Simulation summary

Crystal, Space group, Functional, Volume per atom [Å^3/atom], lab value
AgRhGeO₄, Pnma, r2SCAN meta-GGA, 12.7, -
Cu₂HgI₄, P4̄m2, r2SCAN meta-GGA, 34.1, Cu2HgI4 (I-42m): volume 32.45 Å³/atom (diffraction)
AgGa, R-3m, DFT (PBEsol), 16.6, AgGa (Pm-3m): volume 15.94 Å³/atom (diffraction)
TaNbS₂Cl₂, P3m1, vdW-DF-cx, 19.0, -
CsRb₂AlF₆, F4̄3m, r2SCAN meta-GGA, 17.9, -
Tl₂Zr(BO₃)₂, R3̄m, r2SCAN meta-GGA, 14.4, -
LiReOs₄Ir₂, P6̄m2, r2SCAN meta-GGA, 14.1, -
Na₂MnSbCl, P4/nmm, r²SCAN+rVV10, 24.1, -